PET-OMAD-S (machine-learned potential) predicts that rhombohedral Al5As2Sb3 (R3m) has a c44 of 26.58 GPa, a Poisson's ratio from the Hill-averaged bulk and shear moduli of 0.272, a Vickers hardness HV from an empirical formula of 4.511 GPa, a longitudinal sound velocity vl (polycrystalline) of 4.846 km s⁻¹, an isotropic aggregate VS of 2.712 km s⁻¹ and a ΘD (elastic) of 301.2 K. r²SCAN+SOC predicts that Ga4N3P (P3m1) has an E_form of -0.4 eV/atom. PBEsol gives monoclinic Al2In2SnO8 (C2/m) a bulk modulus B0 of 145 GPa. PET-MAD-S 1.6 (machine-learned potential) gives tetragonal SnGeAs2 (I-42d) (remark: doubtful: it relaxed to a cell whose proportions differ from the given one's by over 8%) a lowest q = 0 optical phonon frequency ν_opt (minus sign if imaginary) of 25.43 cm⁻¹. RPA@r²SCAN gives tetragonal Cu2GaBO4 (I-4) an E_form of -1.6 eV/atom. HSE06 predicts that tetragonal CaCu2In (P4/mmm) has a ΘD (elastic) of 245.4 K. vdW-DF3-opt1 gives rhombohedral Sc2GeS (R-3m) an electronic DOS in a window of about ±0.2 eV centered on the Fermi energy of 0.308 states/eV per atom and a mean magnitude of the group velocity on the Fermi surface of 4.457 10⁵ m/s. HSE06 gives Pt2AgCu5 (I4/mmm) an electronic DOS in a window of about ±0.2 eV centered on the Fermi energy of 0.232 states/eV per atom. OFR2 predicts that trigonal ScGaAlN3 (P3m1) (-1% [1-100] uniaxial strain) has a V/N of 10 Å^3/atom. HISS+SOC gives orthorhombic Ti2Al3 (Fdd2) a calculated band gap of 0.0 eV. r²SCAN gives tetragonal CaAu2P4 (I4/mmm) (using the CaNi2P4 cell parameters) an average nearest-neighbor distance of 2.240 Å and a mean bond length between the Au site and its 4 nearest neighbours of 2.282 Å. HISS+SOC gives Bi2OS2 (Ibam) (remark: doubtful: the k-points may have missed a band edge, or a crossing of bands) a calculated direct gap Eg,dir of 2.101 eV. Experiment gives Bi2OS2 (P4/nmm) an optical gap of 0.99 eV (from a Tauc plot that assumes a direct transition, at an unstated temperature, by diffuse reflectance, on a powder). PET-OMat-S (machine-learned potential) predicts that tetragonal MgHf2Pd3 (P4/mmm) has a V/N of 18 Å^3/atom. r²SCAN gives hexagonal TiRuPt (P63/mmc) an E_form of -0.7 eV/atom. r²SCAN gives rhombohedral CoPtF6 (R-3) (at a pressure of 3 GPa) a V/N of 12 Å^3/atom. When CoPtF6 (R-3) at ambient pressure is measured, the volume is 12.46 Å³/atom (diffraction). PBEsol predicts that tetragonal YPtAuAg (I-4m2) (+0.5% [001] uniaxial strain) has a V/N of 18 Å^3/atom.